Computed values

compound, space group, system, method, remark, result, experimental value
CsRbNi₁₈In₁₆Sb₄, R3m, -, r2SCAN+rVV10, -, formation energy -0.24 eV per atom, -
NaThIr₃Si₃, P4/nmm, -, r2SCAN+rVV10, -, bulk modulus 112 GPa, -
Ge₁₁Si₁₃As₂S₅₂, P1, -, r2SCANh, -, formation energy -0.54 eV per atom, -
Li2TiN2, P-3m1, -, r2SCAN, -, formation energy -1.23 eV per atom, -
SrLaPTe, R3m, -, HSE06+D3, -, net magnetic moment 0.00 μB per atom, -
TiPt₃, P6₃/mmc, -, r2SCAN, -, volume 15.1 Å³ per atom, TiPt3 (P-3m1): volume = 14.61 Å³/atom (diffraction)
CsSc₃O₅, Pmmm, -, PBEsol, -, formation energy -3.21 eV per atom, -
SiC, P6̄m2, -, "r2SCAN (on a learned potential's structures, which DFT didn't relax again where its forces were small, with any size correction from that potential's own relaxations)", -, migration barrier for interstitial Cu along the easiest path 1.14 eV, -
OsPt₂Sb₂As₂Te₂, Pca2₁, temperature: 300, "Boltzmann equation in PET-MAD, on a structure that the potential relaxed and DFT didn't", without scattering by electrons, mean lattice thermal conductivity at 300 K by the Boltzmann equation in a learned potential 10.65 W/(m K); lattice thermal conductivity in its best direction at 300 K by the Boltzmann equation in a learned potential 11.76 W/(m K); lattice thermal conductivity in its worst direction at 300 K by the Boltzmann equation in a learned potential 8.51 W/(m K); ratio of the best direction's lattice thermal conductivity to the worst's at 300 K by the Boltzmann equation in a learned potential 1.38; mean lattice thermal conductivity with one isotope of each element at 300 K by the Boltzmann equation in a learned potential 10.78 W/(m K); lattice thermal conductivity along a at 300 K by the Boltzmann equation in a learned potential 11.68 W/(m K), -
KNa2VO4, I-42m, (101) surface, r2SCAN, -, surface energy 0.49 J/m², -
Ca₂₄Mg₇PdO₃₂, C2/m, -, PBE0, -, formation energy -2.81 eV per atom, -
TiPtSi, F4̄3m, -, PBEsol, -, net magnetic moment 0.00 μB per atom, -